Calculated properties

HSE06 with spin–orbit coupling predicts that Ge4SeS3 in P-1 has an intrinsic Seebeck coefficient along the direction of highest electrical conductivity at 900 K of -431 uV/K, an intrinsic Seebeck coefficient along the second most conductive axis at 900 K of -578 uV/K and a Seebeck coeff. (intrinsic, 3rd most conductive direction, 900 K) of -205 uV/K.
r2SCAN+U gives monoclinic Ni<sub>5</sub>Ca<sub>6</sub>O<sub>15</sub> in P2<sub>1</sub>, no. 4 (calculated at 600 K) a median speed of heat-carrying phonons along the highest-κ direction of 3.2 km/s and a median lifetime of phonons carrying heat along the best-conducting direction of 1.7 ps.
r²SCAN gives orthorhombic LaBS<sub>3</sub> in Pna2<sub>1</sub>, no. 33 (calculated at 600 K) a κ<sub>ph</sub> of 0.89 W/m·K, a phonon thermal conductivity of the isotopically pure crystal of 0.90 W/m·K, a κ<sub>L</sub> at 100 nm grain size of 0.78 W/m·K, a thermal diffusivity of the lattice of 0.49 mm²/s, an isochoric heat capacity per unit volume of 1.83 MJ/(m³ K) and an anharmonic phonon line width in % of frequency (heat-capacity-weighted average) of 4.9.
r2SCAN and r2SCAN+rVV10 predicts that orthorhombic Ag<sub>2</sub>SiTe<sub>2</sub>Se in Cmc2<sub>1</sub>, no. 36 (remark: signs depend on the cell's orientation) has a r<sub>51</sub>^el of 5.27 pm/V, a r<sub>13</sub>^el of 5.64 pm/V, a r<sub>23</sub>^el of 4.54 pm/V, a r<sub>42</sub>^el of 3.86 pm/V and a r<sub>33</sub>^el of -3.46 pm/V.
r2SCAN with spin–orbit coupling gives holes in pyrochlore Lu2Ge2O7 in Fd-3m a maximum power factor divided by relaxation time at 300 K of 31 ×10¹⁰ W/(m K² s), a maximum power factor divided by relaxation time at 600 K of 49 ×10¹⁰ W/(m K² s) and a maximum power factor divided by relaxation time at 900 K of 51 ×10¹⁰ W/(m K² s).
r2SCAN+rVV10 predicts that orthorhombic GeTeSe in Immm, no. 71 has a DOS at the Fermi level (SOC included) of 0.20 per eV per atom.
HSE06 with spin–orbit coupling predicts that tetragonal In<sub>3</sub>Hg<sub>2</sub>Ag<sub>3</sub>Te<sub>8</sub> in P-4, no. 81 has an intrinsic σ/τ at 300 K of 8.5e-05 ×10¹⁸ per Ω m s, an intrinsic σ/τ at 600 K of 0.025 ×10¹⁸ per Ω m s and an intrinsic σ/τ at 900 K of 0.21 ×10¹⁸ per Ω m s.
r2SCAN+rVV10 gives 2H-molybdenum diselenide (calculated at 300 K) a κ<sub>ph</sub> ∥ a of 49 W/m·K, a lattice thermal conductivity along the b axis of 49 W/m·K and a κ<sub>lat</sub> (c axis) of 1.6 W/m·K. Experimentally, it has a thermal conductivity of 35 W/(m K) (in the basal plane, 295 K, time-domain thermoreflectance) and a thermal conductivity of 2.5 W/(m K) (along c, 295 K, time-domain thermoreflectance).
r2SCAN and r2SCAN+rVV10 predicts that Ba2Mg2P3 in C2/m has a static dielectric constant κ of 16.5.
r²SCAN predicts that BiPtSbO6 in P-31c has an rms atomic displacement of bismuth per Cartesian direction at 298 K of 0.075 Å, an rms atomic displacement of platinum per Cartesian direction at 298 K of 0.058 Å, an rms atomic displacement of antimony per Cartesian direction at 298 K of 0.062 Å and an rms atomic displacement of oxygen per Cartesian direction at 298 K of 0.085 Å.
r2SCAN+rVV10 and r2SCAN predicts that rocksalt lead selenide in Fm-3m, no. 225 has a wavenumber of the most intense infrared band of 44 cm-1, an integrated intensity of the strongest infrared absorption band of 1205 km/mol, a total integrated IR intensity of 1205 km/mol and a max. polar LO freq. of 148 cm-1. In experiments on it, the zone-centre LO phonon is 133 cm⁻¹ (NaCl type, 300 K).
r2SCAN+rVV10 gives tetragonal Be<sub>4</sub>CdTe<sub>5</sub> in I-4m2, no. 119 a highest lattice vibrational frequency of 518 cm-1, a phonon band centre of 239 cm-1, a first-moment Debye temperature of 459 K, a width of the largest phonon bandgap of 192 cm-1, a vibrational energy at 0 K of 44.5 meV/atom and a mass-specific isochoric heat capacity at 298 K of 0.274 J/g·K.